DFT results

With mBEEF, we obtain for Ir4Rh5Ni [P4/mmm] a computed bandgap of 0.00 eV.

With HISS, we obtain for Ir3Mo [Cmcm] a computed bandgap of 0.00 eV.

Calculations on BaNb5O8 [P4/m] with LDA yield a computed bandgap of 0.00 eV.

Calculations on C4N5Te3 [P-1] with optB86b-vdW yield a computed bandgap of 0.00 eV.

Calculations on CoAu3Ni3 [Imm2] with r2SCAN-L yield a computed bandgap of 0.00 eV.

With TM, we obtain for Sn2NbSe2S4 [C2/m] (+1.5% biaxial strain in the (001) plane, other dimensions held) a computed bandgap of 0.00 eV.

Calculations on ZrSc2As3 [I4/mmm] with HSE06 yield a computed bandgap of 0.00 eV.

Calculations on Au2LaSbAs [P4/nmm] with TASK yield a computed bandgap of 0.00 eV.

With LDA, we obtain for AgBaPO4 [P-42c] a computed bandgap of 2.08 eV.

Calculations on Co2Ti2SiGe [Pmc21] (Pmc21 order with 25% unlike pairs) with HSE12s yield a computed bandgap of 0.00 eV.

In the lab, unstrained AgInS2 (chalcopyrite, I-42d) shows a band gap of 1.87 eV (300 K). With PBE0-1/3, we obtain for chalcopyrite AIS [I-42d] (+1.5% biaxial strain in the (001) plane) a computed bandgap of 2.78 eV.

Calculations on Hf2TiMoN2 [Amm2] with HSE06 yield a computed bandgap of 0.00 eV.

Calculations on Pb5S2SeTe2 [I4mm] with HSE06 yield a computed bandgap of 0.92 eV.

Calculations on Ag2CdSiSe2Te2 [Fmm2] with PBEsol (remark: doubtful: the gap is so narrow that the bands may be crossed or inverted) yield a computed bandgap of 0.03 eV.

With HSE06, we obtain for MgP4O8 [P-1] a computed bandgap of 1.98 eV.

Experiment gives unstrained In2O3 (bixbyite, Ia-3) a band gap of 2.93 eV. Calculations on bixbyite indium sesquioxide (+1.5% biaxial strain in the (111) plane) with vdW-DF2 yield a computed bandgap of 1.01 eV.

With PBEsol+DMFT, we obtain for Pd9FeTi2 [P4/mmm] (+4.5% shear strain between [001] and [100]) a computed bandgap of 0.00 eV.

With HSE06, we obtain for Al6N5As [R3] a computed bandgap of 3.27 eV.

Calculations on Y2Ni2Sn [Immm] (on the lattice of Y2Ni2Al) with r2SCAN yield a computed bandgap of 0.00 eV.

With HSE06, we obtain for Fe4V3TiTa4 [P2/m] a computed bandgap of 0.00 eV.

With PBEsol, we obtain for Rh3IrCaSr [R3m] (+3% biaxial strain in the (11-20) plane) a computed bandgap of 0.00 eV.

In the lab, unstrained Bi2LaO4Cl (P21/c) shows a band gap of 2.79 eV (powder, optical absorption edge). Calculations on Bi2LaO4Cl [P4/mmm] (on the lattice of TmBi2O4Cl) with HSE06 yield a computed bandgap of 2.32 eV.

Calculations on Sr4CaO5 [I4/m] with B1WC yield a computed bandgap of 4.66 eV.

Calculations on AuUSb2 [P4/nmm] (+3% biaxial strain in the (001) plane, other dimensions held) with HSE06 yield a computed bandgap of 0.00 eV.

Calculations on Zr3CaSrO8 [Cm] with DD-r2SCANH yield a computed bandgap of 6.83 eV.

Calculations on Al2In6Ba [P4/mmm] with PBEsol yield a computed bandgap of 0.00 eV.

Experimentally, AgGaTe2 (I-42d) has a band gap of 1.32 eV. Calculations on silver gallium telluride (AgGaTe2) [I-42d] with HSE06@PBE yield a computed bandgap of 1.08 eV.

Calculations on K3Zn2F7 [I4/mmm] with evGW@r2SCAN yield a computed bandgap of 9.78 eV.

As measured, HgCl2 (Pnma) has a band gap of 4.4 eV. With HSE06@PBE, we obtain for mercury dichloride (HgCl2) [Cmc21] a computed bandgap of 4.01 eV.

With GLLB-SC, we obtain for CuRbCs4Sb2 [R-3m] (-1% uniaxial strain along [1-100]) a computed bandgap of 2.26 eV.

With HSE06, we obtain for Cu4AgIr3 [Pmm2] a computed bandgap of 0.00 eV.

In the lab, unstrained Sn2Ir (Fm-3m) shows a band gap of 0 eV (a metal, no gap). Calculations on Sn2Ir [Fm-3m] (-0.75% biaxial strain in the (110) plane) with PBEsol yield a computed bandgap of 0.00 eV.